First-principles data

formula & space group & system & experiment & method & volume [Å³ per atom] \\
\hline
SrNiTeO6 & P312 & +3.6% biaxial strain in the (0001) plane & - & DFT-PBEsol & 13.6 \\
Ni2Ge & Pmmn & - & - & AM05 & 11.6 \\
AlSe & R-3m & - & - & rVV10 & 25.9 \\
wurtzite ZnTe & P6₃mc, hexagonal & - & volume = 27.59 Å³/atom (diffraction) & DFT (LDA) & 26.7 \\
BiAsS₃ & Pmn2₁, orthorhombic & - & - & r2SCAN+D3(BJ) & 24.0 \\
RhPdCuAl & F-43m, cubic & at 3 gigapascals & - & SOGGA & 12.8 \\
Ag₂HgGeSSe₃ & Cm, monoclinic & - & - & DFT-r2SCAN & 25.6 \\
B1 AlN & - & +0.8% uniaxial strain parallel to [111] & unstrained AlN (P63mc): volume = 10.43 Å³/atom (diffraction) & DFT-PBEsol & 8.4 \\
InGa₃P₃As & R3m, rhombohedral & (0001) biaxial strain, ε = -1.5% & - & CHGNet 0.3.0+D3(BJ) (machine-learned potential) & 21.6 \\
Bi3S3O2 & I4/mmm & +1.6% biaxial strain in the (001) plane & unstrained Bi3S3O2 (I4/mmm): volume = 20.31 Å³/atom (diffraction) & HSE06+D3(BJ) & 20.2 \\
GeSi₂ & Imma, orthorhombic & - & - & revTPSS & 21.0 \\
TiS3 & Cmcm & - & TiS3 (P21/m): volume = 18.12 Å³/atom (293 K, diffraction) & rVV10 & 19.3 \\
Ba₈Ni₃Pt & R-3m, rhombohedral & - & - & HISS & 44.9 \\
GaP & P4₂/mnm, tetragonal & - & GaP (F-43m): volume = 20.24 Å³/atom (diffraction) & DFT-HSE06 & 21.5 \\
TaMo4W & Amm2 & - & - & DFT-r2SCAN & 16.0 \\
Ti₃NbN₂ & Imm2, orthorhombic & - & - & PET-OMat-S (machine-learned potential) & 13.1 \\
PtTeSe & P3m1, trigonal & - & - & DFT-HSE06 & 23.2 \\
GaBr₂I & P-1, triclinic & at 8 gigapascals & - & HSE06+D3 & 26.0 \\
wurtzite BP & P6₃mc, hexagonal & (10-10) biaxial strain, ε = +1.5% & unstrained BP (F-43m): volume = 11.68 Å³/atom (diffraction) & PET-OMAD-S+D3(BJ) (machine-learned potential) & 11.6 \\
Si2Se & P21/m & - & - & r2SCAN+rVV10 & 22.8 \\
LuIrF₆ & R-3, rhombohedral & - & - & DFT-HSE06 & 16.5 \\
Mg₂Bi₂S₄IBr & Cm, monoclinic & - & - & DFT-HSE06 & 25.0 \\
FeCoB & Ima2, orthorhombic & - & - & HSEsol & 9.0 \\
FeRh₃Al₂ & P4/mmm, tetragonal & - & - & DFT-r2SCAN & 13.3 \\